| Formula | Space group | Case | Method | Average volume per atom [Å^3/atom] | measured |
|---|---|---|---|---|---|
| orthorhombic La3SbBi2 | Immm | - | HSE06 | 36 | - |
| trigonal WTiN | P31m | - | r2SCAN | 12 | - |
| orthorhombic Ti2NbHfC4 | Pmm2 | - | HSE06 | 11 | - |
| orthorhombic BAlAs2 | Pmm2 | -3% biaxial strain in the (001) plane | r2SCAN | 17 | - |
| cubic SnOsNbLi | F-43m | - | PBEsol | 16 | - |
| rhombohedral InGeTe3 | R-3 | - | rVV10 | 33 | - |
| cubic RhNaCs2F6 | Fm-3m | +4.5% biaxial strain in the (001) plane | r2SCAN | 18 | - |
| orthorhombic NiAsSe | Pmn2_1 | - | SevenNet-0 (machine-learned potential) | 17 | NiAsSe (P213): volume = 16.66 Å³/atom (diffraction) |